Computed values

Experiment gives AgGaSe2 (I-42d) at ambient pressure a highest zone-centre phonon of 252.1 cm⁻¹ (polarised infrared spectroscopy).
Task: estimate the GGA-PBEsol result for chalcopyrite AgGaSe2 (at 1.5 GPa) (remark: without LO-TO splitting).
Answer: maximum zone-center phonon frequency (no LO-TO splitting) 246 cm⁻¹

Q: What does RPA@r²SCAN give for AgCuSn intermetallic in P-6m2, no. 187?
A: The formation energy from the elements is 0.1 eV per atom.

Q: What does WC give for CsLiMnTe2 (cesium lithium manganese telluride) in I-4m2, no. 119 (+1.6% biaxial strain in the (001) plane) (remark: not the ground state)?
A: The largest atomic spin magnetic moment is 4.353 μB.

In the lab, unstrained TiAl3 (phase not stated) shows a band gap of 0 eV (metallic, no gap).
Q: What does r²SCAN-L give for TiAl3 in Pm-3m (on the lattice of TiRu3)?
A: The calculated band-gap energy is 0.0 eV.

Q: What does WC give for Rb3ClBr2 in P-3m1, no. 164?
A: The calculated band-gap energy is 4.4 eV.

Q: What does PBEsol+D3 give for Cu3AgCl4 (copper silver chloride) in I-42m, no. 121 (remark: without LO-TO splitting)?
A: The maximum zone-center phonon frequency (no LO-TO splitting) is 277 cm⁻¹.

Q: What does OFR2 give for CrWSb4 (chromium tungsten antimonide) in I422, no. 97?
A: The electronic DOS in a window of about ±0.4 eV centered on the Fermi energy is 0.631 states/eV per atom, the spin polarization near the Fermi level is -0.29 %, the largest atomic spin magnetic moment is 2.842 μB and the energy relative to the composition-weighted average of CrSb2 and WSb2 in their I4/mcm forms is -17.11 meV/atom.

Q: What does PET-OMat-S (machine-learned potential) give for LaGa2Si2 (lanthanum gallium silicide) in P-3m1, no. 164?
A: The elastic modulus C44 is 43.55 GPa, the ν_VRH is 0.254, the speed of sound (longitudinal, polycrystalline) is 4.705 km/s, the shear sound speed (polycrystalline) is 2.700 km/s and the Debye temperature from elastic wave velocities is 318.1 K.

When unstrained Ca3SiO (Pnma) is measured, the volume is 20.98 Å³/atom (diffraction).
Q: What does r²SCAN+D3(BJ) give for Ca3SiO in Imma (-2% biaxial strain in the (001) plane)?
A: The mean atomic volume is 20 Å3/atom.

Task: estimate the r²SCAN+rVV10 result for Fe4Ga3 in I4/mmm.
Answer: magnetic moment per atom 1.4 μB/atom

Q: What does HSE12s give for LaSc2Cu in P4mm (on the lattice of LaY2Cu)?
A: The calculated band-gap energy is 0.0 eV.

Q: What does PET-MAD-S 1.6 (machine-learned potential) give for TiSi5C6 in P3m1, no. 156?
A: The formation energy from the elements is -0.3 eV per atom.

Task: estimate the vdW-DF result for La2ScZn intermetallic in P4mm, no. 99.
Answer: formation energy from the elements -0.2 eV per atom

Q: What does r²SCAN give for BaNiCuSi (barium nickel copper silicide) in P63mc, no. 186?
A: The density is 5.847 g/cm³, the mean NN distance is 2.573 angstrom, the length of lattice vector a is 4.095 angstrom, the cell length c is 11.25 angstrom and the mean distance between the barium site and the 14 closest atoms is 3.493 angstrom.

Q: What does HSE give for Ba2SrO3 (barium strontium oxide) in Immm, no. 71 (+1.5% uniaxial strain along [010])?
A: The calculated band-gap energy is 3.7 eV.

Q: What does HSE give for β-HfMo2O8 (-3% uniaxial strain along [100])?
A: The calculated band-gap energy is 4.4 eV.

Task: estimate the HSE result for Pt2Al intermetallic in Cmc21, no. 36.
Answer: mean atomic volume 15 Å3/atom

Q: What does PET-OMat-S (machine-learned potential) give for wurtzite BeTe in P63mc (at 4 GPa)?
A: The mean atomic volume is 21 Å3/atom.

Q: What does HSE give for NbV3Ni8 in Immm (+1% biaxial strain in the (001) plane)?
A: The calculated band-gap energy is 0.0 eV.

Experiment gives CrSiTe3 (R-3) a highest zone-centre phonon of 518 cm⁻¹ (at a low temperature, by Raman spectroscopy, on a single crystal).
Q: What does rVV10 give for CrSiTe3 in R-3, no. 148 (+2.4% uniaxial strain along [1-100]) (remark: without LO-TO splitting)?
A: The maximum zone-center phonon frequency (no LO-TO splitting) is 483 cm⁻¹.

Task: estimate the HSE result for Sr3ZnO4 (strontium zinc oxide) in I-42m, no. 121.
Answer: calculated band-gap energy 3.7 eV

Q: What does GGA-PBEsol give for Rb2CrBr4 (rubidium chromium bromide) in I4/mmm, no. 139 (on the lattice of Rb2CrCl4)?
A: The softest optical mode frequency at q = 0 (negative if unstable) is 52.75 cm⁻¹.

Task: estimate the GGA-PBEsol result for CaSc2O4 (calcium scandium oxide) in Cmcm, no. 63.
Answer: softest optical mode frequency at q = 0 (negative if unstable) 85.76 cm⁻¹, average ε_∞ 4.620, orientation-averaged phonon thermal conductivity at room temperature 10.07 W m⁻¹ K⁻¹, average κ_L at room temperature (isotopically pure) 10.12 W m⁻¹ K⁻¹ and mean long-wavelength refractive index 2.149

Q: What does GGA-PBEsol give for TlNaAg2Se2 (thallium sodium silver selenide) in P-3m1, no. 164?
A: The elastic modulus C44 is 14.50 GPa, the ν_VRH is 0.324, the speed of sound (longitudinal, polycrystalline) is 2.855 km/s, the shear sound speed (polycrystalline) is 1.457 km/s and the Debye temperature from elastic wave velocities is 169.9 K.

Q: What does r²SCAN give for SrMgPd2Zn2 intermetallic in P-3m1, no. 164 (remark: without LO-TO splitting)?
A: The maximum zone-center phonon frequency (no LO-TO splitting) is 241 cm⁻¹.

Q: What does r²SCAN+SOC give for SrPdAu4 intermetallic in P-6m2, no. 187?
A: The formation energy from the elements is -0.5 eV per atom.

Task: estimate the SevenNet-l3i5 (machine-learned potential) result for VZrCN in R-3m, no. 166.
Answer: bulk modulus B_0 251 GPa

Task: estimate the SevenNet-0 (machine-learned potential) result for In3AsO4 in P63.
Answer: Hill shear modulus 8.29 GPa, VRH Young's modulus 21.10 GPa, elastic modulus C11 21.65 GPa, elastic modulus C12 8.81 GPa, elastic modulus C13 12.01 GPa and elastic modulus C33 35.26 GPa

Task: estimate the r²SCAN result for Fr2NbSeCl5 in I4mm, no. 107 (-3% uniaxial strain along [001]).
Answer: softest optical mode frequency at q = 0 (negative if unstable) 34.94 cm⁻¹, average ε_∞ 3.252 and mean long-wavelength refractive index 1.803

Task: estimate the r²SCAN result for ZrIrCu intermetallic in Cmcm, no. 63 (at 10 GPa).
Answer: electronic DOS in a window of about ±0.2 eV centered on the Fermi energy 0.539 states/eV per atom

Task: estimate the SevenNet-l3i5 (machine-learned potential) result for NiCuTe in F-43m (at 10 GPa).
Answer: softest optical mode frequency at q = 0 (negative if unstable) 117.1 cm⁻¹

Task: estimate the SevenNet-0 (machine-learned potential) result for BaScPt2Zn intermetallic in I-4m2, no. 119.
Answer: formation energy from the elements -0.9 eV per atom